When InFeNAs (space group R3m) is calculated with TASK, the magnetic moment per atom is 0.89 μB per atom. When Cs2MoOBr5 (space group I4mm) (constrained to the Cs2MoOCl5 lattice) is calculated with LDA, the magnetic moment per atom is 0.11 μB per atom. We ran optB88-vdW on InCrO2 (space group R-3m) (+1.5% biaxial strain in (11-20), no Poisson relaxation) and found that its magnetic moment per atom is 0.73 μB per atom. Experimentally, unstrained BaFeO3 (cubic perovskite, Pm-3m) has a saturation moment per atom of 0.7 μB (powder, in a saturating field, magnetisation). When BaFeO3 (space group Pm-3m) (-2.25% biaxial strain in (001), no Poisson relaxation) is calculated with r2SCAN, the magnetic moment per atom is 0.79 μB per atom.